Computed values

Ge<sub>2</sub>MoCrSe<sub>6</sub>, nanosheet
functional: DFT-PBEsol
remark: not the ground state
net magnetization: 0.54 μB per atom

L11 NiCu in R-3m
functional: DFT-PBE
net magnetization: 0.10 μB per atom

V2RuFe in P4/mmm, +1.6% biaxial strain in the (100) plane, other dimensions held
functional: RPBE
net magnetization: 0.30 μB per atom

VMnB4 in Pmmm
functional: DFT-r2SCAN
net magnetization: 0.00 μB per atom

hexagonal CrIn<sub>2</sub>TiO<sub>6</sub> in #187
functional: DFT-PBEsol
net magnetization: 0.32 μB per atom

Mn2STe in R-3m, +2.4% uniaxial strain along [0001]
functional: DFT-PBE
net magnetization: 0.00 μB per atom

orthorhombic RhCo<sub>2</sub>Ni<sub>2</sub>C<sub>2</sub> in #55
functional: DFT-PBE
net magnetization: 0.06 μB per atom

Li2Cr4O7 in C2/c
functional: DFT-r2SCAN
net magnetization: 0.00 μB per atom

IrFe7O12 in C2/m
functional: DFT-r2SCAN
net magnetization: 1.55 μB per atom

orthorhombic NiCdO<sub>4</sub> in #38
functional: PBE+D3(BJ)
net magnetization: 0.05 μB per atom

tetragonal La<sub>2</sub>ScFeO<sub>6</sub> in #123
functional: DFT-PBEsol
net magnetization: 0.23 μB per atom

orthorhombic Y<sub>2</sub>CoAlO<sub>6</sub> in #25, same cell size and shape as Bi<sub>2</sub>CoAlO<sub>6</sub>
functional: r2SCAN+rVV10
net magnetization: 0.40 μB per atom

CrTaNb2N4 in R-3m, on the lattice of TiTaNb2N4
functional: DFT-PBEsol
remark: doubtful
net magnetization: 0.29 μB per atom

Fe3RhN in Pm-3m, +1.6% biaxial strain in the (111) plane
functional: DFT-r2SCAN
net magnetization: 1.94 μB per atom
expt.: unstrained Fe3RhN (Pm-3m): net moment = 1.66 μB/atom (from the saturation magnetisation)

cubic YFeO<sub>3</sub> in #221
functional: PBE+U
net magnetization: 1.00 μB per atom

rhombohedral CdMnSeTe in #160, ε_[0001] = +2%, uniaxial
functional: DFT-PBEsol
remark: not the ground state
net magnetization: 1.25 μB per atom